| formula | symmetry | case | measured | theory | remark | result |
|---|---|---|---|---|---|---|
| B19 MoIr | Pmma | (100) surface, 11.1 Å film | - | GGA-PBEsol | doubtful: it includes the strain energy of another functional's geometry | E_surf 2.94 J/m^2 |
| MnFeCoPd3Ni6 | Pm | - | - | r2SCAN meta-GGA | - | DOS near E_F (about ±0.4 eV) 0.712 states/eV per atom; spin polarization P close to the Fermi level -61.68 %; largest single-site spin moment (m_max) 3.780 μ_B |
| RhCo | - | (001) film, about 8 Å thick ({10-11} on the underlying hexagonal axes), with Ru for the outermost Co | - | GGA-PBEsol | - | calculated energy gap 0.00 eV |
| calcium cobalt arsenide CaCo2As2 | No. 139 | (101) surface plane, 3.7 Å thick film | - | GGA-PBEsol | - | largest single-site spin moment (m_max) 0.001 μ_B; DOS near E_F (about ±0.2 eV) 0.793 states/eV per atom |
| SiGe | Pnma | - | - | HSEsol | doubtful: the step to a band edge, which was taken from another method's bands, may not hold here | calculated direct gap E_g,dir 0.846 eV |
| ScGe2SbS5 | P3m1 | sheet, 1 layer | - | rVV10 | doubtful | ionization potential 6.66 eV |
| Sn2GeSi5 | No. 160 | neutral Si antisite on the Ge site (SiGe), 32-atom simulation cell, with respect to the elemental phases | - | MACE-MPA-0 (machine-learned potential) | - | ΔE_f 0.04 eV |
| rubidium titanium selenide Rb4TiSe4 | No. 215 | neutral missing Ti atom (VTi), periodic cell with 36 atoms | - | GGA-PBEsol | - | mean outward relaxation of the nearest neighbours around the defect 0.711 Å; maximum host-atom displacement 0.711 Å |
| Pt2Bi3 intermetallic | No. 194 | Pb incorporated on the Bi sublattice (PbBi) (4-fold site), with 4.17% lead | - | GGA-PBEsol | - | DOS near E_F (about ±0.4 eV) 0.500 states/eV per atom |
| tungsten ruthenium oxide WRuO4 | No. 113 | neutral missing O atom (VO) (next to 2 Ru and 1 W), periodic cell with 24 atoms | - | r2SCAN meta-GGA | doubtful: the cell isn't fully relaxed | DOS near E_F (about ±0.4 eV) 0.207 states/eV per atom |
| Mg2SnSiN4 | No. 82 | In incorporated on the Mg sublattice (InMg) (site 1 of 2), 10% In doping, +3% biaxial strain in the (001) plane | - | GGA-PBEsol | - | a 4.852 Å; c lattice constant 8.558 Å; mean dopant-site bond length (CN = 4) 2.239 Å; ΔV_atom/V_atom 1.857 % |
| scandium indium aluminum nitride Sc2InAlN4 | No. 12 | (010) surface plane, 4.8 Å thick film | - | DFT-LDA | - | CBM depth below vacuum 3.66 eV |
| BaPSe3 | No. 14 | - | volume 28.68 Å³/atom (diffraction) | MACE-MPA-0 (machine-learned potential) | - | atomic volume 30.6 Å3/atom |
| zirconium hafnium oxide Zr3HfO8 | No. 38 | neutral Li interstitial defect (Li_i), 24-atom simulation cell, with respect to the elemental phases | - | MACE-MPA-0 (machine-learned potential) | - | ΔE_f 0.90 eV |
| Co4GeSi3 | R3 | Zn substituting for Co (next to 6 Co, 1 Ge and 6 Si), 1 in 16 | - | PET-OMat-S (machine-learned potential) | - | energy of substitution 2.23 eV |
| MoNi4 intermetallic | No. 87 | (110) surface plane, 8.1 Å thick film | - | WC | - | DOS near E_F (about ±0.2 eV) 1.315 states/eV per atom |